{"formula": "ZrTi2Co6Sn3", "sg": "Immm", "xc": "r2SCAN+rVV10", "remark": "doubtful: it includes the strain energy of another functional's geometry", "ΔH_mix relative to ZrCo2Sn (Fm-3m) and TiCo2Sn (Fm-3m) [meV atom⁻¹]": 10.13}
{"formula": "inverse spinel cadmium orthostannate", "sg": "Imma, orthorhombic", "xc": "DFT (r2SCAN)", "volume [Å³/atom]": 14.0, "measured": "Cd2SnO4 (Pbam): volume = 12.51 Å³/atom (diffraction)"}
{"formula": "In2Ga2Sb3As", "sg": "P4mm, tetragonal", "xc": "r2SCAN+SOC", "density of states within about 0.4 eV of the Fermi energy [states/eV per atom]": 0.356}
{"formula": "MgCdInBi", "sg": "Pmmm", "case": "-2.4% uniaxial strain along [001]", "xc": "DFT (r2SCAN)", "lowest zone-center optical phonon frequency (negative if imaginary) [1/cm]": -32.88}